DFT results

[optB88-vdW] Mo3ReS8 (Pmm2), -1% biaxial strain in the (010) plane: density of electronic states g(E) within roughly 0.4 eV on either side of the Fermi level = 0.231 states/eV per atom
[DFT (PBE)] AlScYN3 (No. 156) (remark: doubtful: it includes the strain energy of another functional's geometry): enthalpy of formation = -1.45 eV/atom
[DFT (PBEsol)] Sn5Si3 (P1), -2.4% biaxial strain in the (001) plane: atomic volume = 24.9 Å3/atom
[HSE06@PBE] ZnMgY4S8 (No. 216), -0.75% strain applied along the [111] axis: calculated Eg = 2.16 eV
[DFT (PBE)] InGa2AlO6 (Cm), -0.8% biaxial strain in the (001) plane: average electron effective mass = 0.23 m0
[AM05] Ti2ZrHfN4 (No. 12) (remark: doubtful: it includes the strain energy of another functional's geometry): enthalpy of formation = -1.82 eV/atom
[DFT (PBE)] Hg2B (No. 58), using the Ag2B cell parameters: density of electronic states g(E) within roughly 0.2 eV on either side of the Fermi level = 0.329 states/eV per atom
[DFT (PBEsol)] Ru2GeSi (No. 123): cell parameter a = 2.951 Å, c lattice constant = 5.935 Å, crystallographic density Dx = 9.729 g/cm3, average nearest-neighbor distance = 2.546 Å
[DFT (PBEsol)] SnSe, sheet, on the lattice of GeSe: calculated minimum direct band gap = 1.171 eV
[LDA (VWN)] Sb6Se2Te7 (C2/m) (remark: doubtful: the gap is so narrow that the bands may be crossed or inverted): calculated Eg = 0.11 eV
[r2SCAN meta-GGA] Ru4Ge3Si (R3), -2.25% biaxial strain in the (0001) plane: calculated Eg = 0.17 eV
[PBE+D3(BJ)] Mn3VO8 (No. 166), +1.5% strain applied along the [11-20] axis: net magnetization = 0.83 μB/atom
[DFT (PBEsol)] TiZr2NbSi4 (Pmmm), +2.4% biaxial strain in the (001) plane: density of electronic states g(E) within roughly 0.2 eV on either side of the Fermi level = 0.537 states/eV per atom, strain energy = 8.383 meV per atom, mean biaxial stress (tension positive) = 3.636 GPa
[GW (G₀W₀@PBE)] Mg2CaAs2 (No. 164), (0001)-plane biaxial strain: +0.8%: calculated Eg = 1.95 eV
[TPSS] Cd4GeS3Te2 (I4mm) (remark: doubtful: it includes the strain energy of another functional's geometry): enthalpy of formation = -0.32 eV/atom
[PBE+D3(BJ)] WMo3S6Se2 (Cm), +4.5% biaxial strain in the (100) plane (remark: doubtful: the gap is so narrow that the bands may be inverted): average electron effective mass = 0.61 m0
[EAM (force field)] NiCo2Ag (No. 99): G_Hill = 46.32 GPa, Hill-averaged Young's modulus = 124.9 GPa, C11 = 209.3 GPa, C12 = 77.69 GPa, C13 = 125.5 GPa, C33 = 163.1 GPa
[DFT (PBE)] chalcopyrite AlCuS2 (No. 122), +2% strain applied along the [100] axis: c lattice constant = 10.47 Å, crystallographic density Dx = 3.401 g/cm3, average nearest-neighbor distance = 2.295 Å, minimum first-shell distance around S = 2.283 Å, maximum distance from S to its first-shell neighbors = 2.331 Å, strain averaged over the two transverse directions = -0.721 % [lab value: unstrained AlCuS2 (I-42d): density 3.45 g/cm³; unstrained AlCuS2 (chalcopyrite, I-42d): a = 5.323, c = 10.44 Å (298 K)]
[PBE+D3(BJ)] Li2Cl3 (No. 167): density of electronic states g(E) within roughly 0.2 eV on either side of the Fermi level = 0.715 states/eV per atom
[DFT (PBEsol)] PbCsCl2Br perovskite (No. 123), -3% strain along the [100] axis, no transverse cell relaxation: harmonic mean of the directional hole effective masses = 0.145 m0, strain energy = 7.107 meV per atom, stress along the uniaxial loading direction (positive for tension) = -2.076 GPa
[DFT (PBE)] InAlGa2Sb4 (No. 25), +3% strain applied along the [010] axis: stress along the uniaxial loading direction (positive for tension) = 1.840 GPa
[DFT (PBE)] WO2 (No. 14), using the TiO2 cell parameters: average nearest-neighbor distance = 2.081 Å, mean distance d_avg of the 7 nearest atoms from the W site = 2.138 Å
[PBE0] Li2MnSiO4 (Fmm2), +1% biaxial strain in the (100) plane: net magnetization = 0.00 μB/atom
[DFT (PBEsol)] Al2NP (No. 156), (10-10)-plane biaxial strain: -1.2%: atomic volume = 14.7 Å3/atom
[r2SCAN meta-GGA] Zn3HgCdS5 (No. 160): atomic volume = 21.9 Å3/atom
[DFT (PBE)] In5P4As (No. 160), (0001)-plane biaxial strain: +3%: atomic volume = 28.3 Å3/atom
[DFT (PBE)] Nb2Cr4Si5 (No. 72): atomic volume = 13.1 Å3/atom
[r²SCAN+rVV10] PtTe (No. 166), (10-10)-plane biaxial strain: -2.4%: atomic volume = 22.4 Å3/atom [lab value: unstrained PtTe (R-3m): volume 22.65 Å³/atom (diffraction)]
[MACE-MPA-0 (machine-learned potential)] Li4CdGeO4 (C2/m): atomic volume = 11.4 Å3/atom
[DFT-LDA] LaAgCu (P-6m2): density of electronic states g(E) within roughly 0.2 eV on either side of the Fermi level = 0.707 states/eV per atom, average Fermi velocity = 4.883 10⁵ m/s
[DFT-LDA] SnGe3Si2N8 (Pm), +0.5% biaxial strain in the (001) plane: cell parameter a = 7.891 Å, b = 3.073 Å, c lattice constant = 8.005 Å, crystallographic density Dx = 4.954 g/cm3, average nearest-neighbor distance = 1.790 Å, minimum first-shell distance around Si = 1.734 Å
[PBE0@PBE] SnGeO3 (No. 12), under biaxial strain of +1.5% in the (001) plane, other dimensions fixed: calculated Eg = 2.01 eV